Computed values

Calculations on geikielite (MgTiO3) (R-3) with DFT-LDA yield a cell volume per atom of 9.9 Å3/atom. As measured, it has a volume of 10.25 Å³/atom (diffraction).

Calculations on Sc2InGa2N5 (C2/m) with r²SCAN+D3(BJ)-ATM (remark: doubtful: it includes the strain energy of another functional's geometry) yield a formation energy per atom of -0.93 eV/atom.

Calculations on Li2AgZn (P4/mmm) (under an applied pressure of 6 GPa) with HISS yield a lowest optical-branch frequency at the BZ center (negative for an imaginary mode) of 115.0 cm-1.

With r²SCAN+rVV10, we obtain for Ti2Rh2CoNi3 (Fmmm) a DOS near EF (about ±0.4 eV) of 0.557 states/eV per atom, a spin polarisation in the vicinity of the Fermi level of -47.82 %, a largest atomic spin magnetic moment of 1.566 Bohr magnetons and a ΔH_mix relative to TiRhCo2 (P4/mmm) and TiRhNi2 (P4/mmm) of -23.89 meV/atom.

With DFT (PBEsol), we obtain for Zn2InAl2 (I4/mmm) a bulk resistivity at room temperature of 7.5 μΩ·cm.

Calculations on ZnAl2O4 spinel (biaxially strained by -1.5% in the (001) plane, cell otherwise fixed) with DFT (r2SCAN) yield a calculated minimum direct band gap of 5.008 eV.

With AM05, we obtain for Cu4Zn2Ge2Se5S3 (P1) (remark: doubtful: the gap is so narrow that the bands may be inverted) an average electron effective mass of 0.07 m₀.

With DFT (PBEsol), we obtain for cubic GeS (Fm-3m) a cell volume per atom of 18.9 Å3/atom. As measured, GeS (Pnma) has a volume of 20.54 Å³/atom (diffraction).

With DFT (PBEsol), we obtain for CaPdAl (P4/nmm) a cell volume per atom of 20.9 Å3/atom.

Calculations on Ta4ZrVN6 (P-6) with DFT (PBEsol) yield a C33 of 652.2 GPa, a C44 of 185.0 GPa, a VRH Poisson's ratio of 0.249, a polycrystalline longitudinal sound velocity of 6.763 km/s, a transverse acoustic velocity vT in polycrystalline form of 3.909 km/s and a Debye temperature from elastic constants of 579.3 K.

With DD-RSH-CAM, we obtain for In4S2Te3Se (P1) ((010)-plane biaxial strain: -2%) a calculated minimum direct band gap of 2.055 eV.

Calculations on wurtzite ZnTe with DD-r²SCANH yield a calculated energy band gap of 2.47 eV. In experiments on ZnTe (P63mc), the band gap is 2.3 eV (nanostructure, micro-photoluminescence of single nanowires at room temperature).

With DFT (PBEsol), we obtain for CsKTl2Pb2 (P4mm) a C44 of 4.17 GPa, a VRH Poisson's ratio of 0.306, a polycrystalline longitudinal sound velocity of 1.767 km/s, a transverse acoustic velocity vT in polycrystalline form of 0.935 km/s and a Debye temperature from elastic constants of 92.31 K.

With r²SCAN+rVV10, we obtain for MgSnS2 (P6_3mc) an average electron effective mass of 0.43 m₀.

Calculations on Mn4S3Se (Cm) with PET-OMat-S (machine-learned potential) (remark: not the ground state; without LO-TO splitting) yield an ω_max(Γ) of 285 cm-1.

With DFT (r2SCAN), we obtain for Ga2Sc2AlN5 (R3m) (at 3 GPa) a cell volume per atom of 9.8 Å3/atom.

With r²SCAN+D3(BJ)-ATM, we obtain for Ba2LaRuO6 (P-1) (under an applied pressure of 16 GPa) (remark: not the ground state) a cell volume per atom of 14.1 Å3/atom. As measured, Ba2LaRuO6 (P-1) at ambient pressure has a volume of 15.59 Å³/atom (diffraction).

With DFT (PBEsol), we obtain for half-Heusler TiPtGe ((001)-plane biaxial strain: -1.6%) (remark: without LO-TO splitting) an ω_max(Γ) of 258 cm-1.

Calculations on Au2CdSiSe2Te2 (C2) with DFT (PBEsol) (remark: doubtful) yield a static relative permittivity of 19.1.

Calculations on GaIn4P2As3 (Imm2) (biaxially strained by +3% in the (001) plane, cell otherwise fixed) with SevenNet-l3i5+D3(BJ) (machine-learned potential) (remark: without LO-TO splitting) yield an ω_max(Γ) of 319 cm-1.

With SevenNet-0 (machine-learned potential), we obtain for NbNi2Al (P63/mmc) (remark: without LO-TO splitting) an ω_max(Γ) of 331 cm-1.

Calculations on In2B2NSb3 (P3m1) with LAK (remark: doubtful: it includes the strain energy of another functional's geometry) yield a formation energy per atom of 0.24 eV/atom.

Calculations on HfNbTa2Ge2 (Cmcm) with DFT (r2SCAN) yield a cell volume per atom of 17.7 Å3/atom.

With HSE06@PBE, we obtain for MgCN2 (R-3m) (at 8 GPa) a calculated minimum direct band gap of 6.106 eV.